MgZn$_{2}$O$_{3}$ [P$\bar{3}$m1], at a pressure of 9 GPa; PET-MAD-S 1.6 (machine-learned potential); volume: 9.1 Å^3/atom
Pb3Hg2Se5 [C2/m]; MACE-MPA-0 (machine-learned potential); volume: 28.0 Å^3/atom
K$_{3}$Ta$_{2}$NbO$_{9}$ [P$\bar{3}$m1]; DFT-PBE; volume: 13.1 Å^3/atom
ordered ZnS$_{0.625}$Se$_{0.375}$ [P3m1]; Stillinger-Weber (force field); volume: 21.0 Å^3/atom
ScB$_{5}$P$_{6}$ [Amm2]; GFN1-xTB (tight binding); volume: 15.4 Å^3/atom
Zr2TiPtSi4 [Pm], -2% biaxial strain in the (001) plane; DFT-PBEsol; volume: 16.0 Å^3/atom
Zr$_{4}$Co$_{7}$Ge$_{6}$ [Im$\bar{3}$m], uniaxial [001] strain of +1%; DFT (r2SCAN); volume: 14.2 Å^3/atom
PbCaSn$_{2}$O$_{6}$ [I$\bar{4}$2m]; DFT-PBE; volume: 13.5 Å^3/atom
3C-Ag; DFT-PBEsol; volume: 16.6 Å^3/atom [measured: volume = 17.05 Å³/atom (293 K, diffraction)]
TiTa$_{3}$Mo$_{4}$ [Cmm2]; DFT-PBEsol; volume: 16.2 Å^3/atom
ordered Hf$_{0.5}$Zr$_{0.5}$N [P3m1]; AM05; volume: 11.5 Å^3/atom
Ca$_{3}$SO$_{6}$ [P2$_{1}$/m]; rev-vdW-DF2; volume: 13.5 Å^3/atom